First-principles data

DFT-r2SCAN predicts that Mg3Ru2PdSn3 (space group P-62m, no. 189) has a formation energy from the elements of -0.2 eV atom⁻¹.

DFT-r2SCAN gives Ta2FeCo9 (space group P4/mmm) a formation energy from the elements of 0.0 eV atom⁻¹.

Experimentally, Yb2Pb (Pnma) has a formation enthalpy of -174.6 kJ/mol, or -0.6032 eV/atom (298 K, Knudsen effusion mass spectrometry). DFT-r2SCAN gives Yb2Pb (space group P63/mmc, no. 194) a formation energy from the elements of -0.6 eV atom⁻¹.

DFT-r2SCAN predicts that Y2CoSb (space group P21/m, no. 11) has a formation energy from the elements of -0.7 eV atom⁻¹.